Task: estimate the PBEsol result for CrCu₃TeSe₃ [R3m, rhombohedral].
Answer: net spin moment 0.12 μB per atom

Q: What does r2SCAN give for Y4ZrTiZn6 [C2/m] (remark: doubtful: two programs disagree under PBEsol)?
A: The net spin moment is 0.02 μB per atom.

Task: estimate the PBEsol result for FeSnF₆ [R3̄, rhombohedral].
Answer: net spin moment 0.51 μB per atom

Task: estimate the PBEsol result for La₂Mn₄AlGa₃C₂ [I4mm, tetragonal].
Answer: net spin moment 0.24 μB per atom

Task: estimate the r2SCAN result for TiSTe [P6̄m2, hexagonal] (at 4.5 GPa).
Answer: net spin moment 0.03 μB per atom

Task: estimate the TASK result for MnO₂ [Pnnm, orthorhombic] (at 4.5 GPa).
Answer: net spin moment 1.00 μB per atom

Task: estimate the PBEsol result for RhCo₇ [Fm3̄m, cubic].
Answer: net spin moment 1.53 μB per atom

Task: estimate the optB86b-vdW result for VCuNi [P-6m2] (on the lattice of VPtNi) (remark: doubtful).
Answer: net spin moment 0.00 μB per atom

In the lab, unstrained Fe3Ge (Fm-3m) shows a saturation moment per atom of 1.323 μB (saturation magnetisation).
Task: estimate the LDA result for Fe₃Ge [Fm3̄m, cubic] (+1% biaxial strain in the (110) plane).
Answer: net spin moment 1.29 μB per atom

Q: What does r2SCAN+rVV10 give for VNi₂Si₂ [I4/mmm, tetragonal]?
A: The net spin moment is 0.22 μB per atom.

Q: What does MS2 give for MoCr₂Al [Fm3̄m, cubic] (remark: doubtful)?
A: The net spin moment is 0.75 μB per atom.

Task: estimate the PBEsol result for MgMn₃SeSTe₂ [Pm, monoclinic] (remark: not the ground state).
Answer: net spin moment 1.86 μB per atom